Calculated properties

GFN1-xTB (tight binding) predicts that Sn$_2$SiGe$_5$ (Cm) (+3% biaxial strain in the (001) plane) (remark: without LO-TO splitting) has a highest Γ-point phonon frequency of 328 cm⁻¹.

As measured, TiSi2 (Fddd) has a = 4.8, b = 8.268, c = 8.552 Å (diffraction, on the paper's own axes). As measured, unstrained TiSi2 (Fddd) has a density of 4 g/cm³ (300 K). DFT (r2SCAN) gives C54-TiSi$_2$ (-1% biaxial strain in the (010) plane) a lattice constant a of 4.734 Å, a b of 8.243 Å, a cell length c of 8.433 Å, a crystallographic density D$_x$ of 4.200 g/cm3, a mean nearest-neighbour distance of 2.505 Å and a d$_{min}$(Ti–first shell) of 2.522 Å.

Stillinger-Weber (force field) predicts that Cd$_2$ZnS$_2$Te (P3m1) has a cell volume per atom of 25.7 A^3/atom.

DFT (r2SCAN) gives NiAs-type ScTe (P63/mmc) (+1.5% uniaxial strain along [11-20]) (remark: doubtful) a Fermi-surface average of v$_F$ of 2.882 10⁵ m/s.

DFT (r2SCAN) gives La$_3$Y$_3$InGa$_2$Ge$_3$ (C2) (+3% biaxial strain in the (001) plane) a maximum first-shell bond length around germanium of 2.841 Å and a strain component in the direction normal to (001) of -1.556 %.

rVV10 gives LaF$_2$I (R$\bar{3}$m) a theoretical direct gap E$_g$,dir of 2.780 eV.

Experimentally, unstrained RbIO3 (R3m) has an optical gap of 4.0 eV (at an unstated temperature). GW (G0W0@r2SCAN) predicts that RbIO3 (Pmn21) (on the lattice of CsIO3) has a theoretical bandgap energy of 4.70 eV.

hybrid DFT (HSE06) predicts that BaSrLuAsO$_6$ (F$\bar{4}$3m) has a theoretical bandgap energy of 5.31 eV.

DFT (r2SCAN) predicts that YScC (P2/m) (+2.4% uniaxial strain along [010]) has a lowest zone-center optical phonon frequency (negative if imaginary) of 121.3 cm⁻¹.

r2SCAN+D4 predicts that KCuCl2 (I-42d) (-1.5% biaxial strain in the (001) plane) has a total (electronic + ionic) dielectric constant of 7.8.

As measured, unstrained WS2 (P63/mmc) has a volume of 17.68 Å³/atom (diffraction). r2SCAN+rVV10 gives 2H-WS$_2$ (-3% uniaxial strain along [1-100]) a cell volume per atom of 17.8 A^3/atom.

As measured, NaH2N (Fddd) has a volume of 11.79 Å³/atom (diffraction). HSE06+D3(BJ) gives NaH$_2$N (P$\bar{4}$2$_1$m) a cell volume per atom of 9.0 A^3/atom.